First-principles data

Within r2SCAN meta-GGA, L21 Co$_{2}$FeAl (-3.6% uniaxial strain along [001]) is found to have a magnetic moment of 1.25 μB per atom. When unstrained Co2FeAl (Fm-3m) is measured, the saturation moment per atom is 1.175 μB (polycrystal, 10 K, M-H loop). iron(III) phosphide (space group I4$_{1}$md) was studied in LDA (VWN), where its magnetic moment equals 0.49 μB per atom. MnFeCoSn (space group Pmmm) was studied in DFT (PBEsol), where its magnetic moment equals 1.48 μB per atom. In the lab, MnFeCoSn (F-43m) shows a saturation moment per atom of 1.025 μB (5 K, SQUID-VSM magnetometry). Within mTASK, Mn2As (space group P4/nmm) (+2% uniaxial strain along [100]) is found to have a magnetic moment of 2.83 μB per atom. Within r2SCAN+rVV10, Rb$_{2}$CrBr$_{4}$ (space group I4/mmm) (on the lattice of Rb2CrCl4) is found to have a magnetic moment of 0.57 μB per atom. antiperovskite Mn4N (space group Pm-3m) was studied in PBEsol+SOC, where its magnetic moment equals 2.32 μB per atom. In experiments on it, the saturation moment per atom is 0.234 μB (ε, 77 K). Er$_{2}$Ni$_{2}$Sn (space group Immm) was studied in DFT (PBEsol) (remark: not the ground state), where its magnetic moment equals 1.04 μB per atom. tetragonal iron hemiboride (space group I4/mcm) was studied in HISS, where its magnetic moment equals 1.73 μB per atom. In experiments on it, the saturation moment per atom is 1.28 μB (Al2Cu type, bulk magnetic measurements). MnPb$_{2}$ (space group I4/mcm) was studied in DFT-LDA, where its magnetic moment equals 0.00 μB per atom. Na2FeBr4 (space group Cmmm) was studied in PBEsol+SOC, where its magnetic moment equals 0.57 μB per atom. Fe$_{2}$CoSn (space group F-43m) was studied in AM05, where its magnetic moment equals 1.31 μB per atom. Mg2NiO3 (space group Immm) (-1% uniaxial strain along [100]) was studied in PBEsol+U, where its magnetic moment equals 0.00 μB per atom. NiSnF$_{6}$ (space group R-3) (-3% uniaxial strain along [0001]) was studied in DFT (PBEsol), where its magnetic moment equals 0.25 μB per atom. Within OFR2, Ba$_{2}$ErPO$_{6}$ (space group Fm-3m) is found to have a magnetic moment of 0.30 μB per atom. Within DFT (PBEsol), diiron silicide (space group P-3m1) (+0.75% shear strain between [0001] and [11-20]) is found to have a magnetic moment of 0.67 μB per atom. Fe$_{2}$Ni (space group Fd-3m) was studied in optB86b-vdW, where its magnetic moment equals 1.59 μB per atom. Within HSE06 hybrid DFT, VPb$_{2}$I$_{6}$ (space group C2/m) is found to have a magnetic moment of 0.33 μB per atom. CsLiMnTe2 (space group I-4m2) (+1.6% biaxial strain in the (001) plane) was studied in HSEsol (remark: not the ground state), where its magnetic moment equals 1.00 μB per atom. chromium(III) phosphide (space group I4$_{1}$md) (on the lattice of VP) was studied in LDA (VWN), where its magnetic moment equals 0.00 μB per atom. MnTe$_{5}$ (space group P2/m) was studied in MS1, where its magnetic moment equals 0.00 μB per atom. Ba$_{2}$MnO$_{3}$ (space group Immm) (on the lattice of Sr2MnO3) was studied in r2SCAN+rVV10, where its magnetic moment equals 0.54 μB per atom. Within r2SCAN meta-GGA, LiNi7 (space group Fm-3m) (on the lattice of PtNi7) is found to have a magnetic moment of 0.58 μB per atom. CoNiCuIn (space group Pmmm) was studied in vdW-DF2, where its magnetic moment equals 0.28 μB per atom. Ni$_{3}$In (space group Pm-3m) was studied in r2SCAN+rVV10, where its magnetic moment equals 0.23 μB per atom.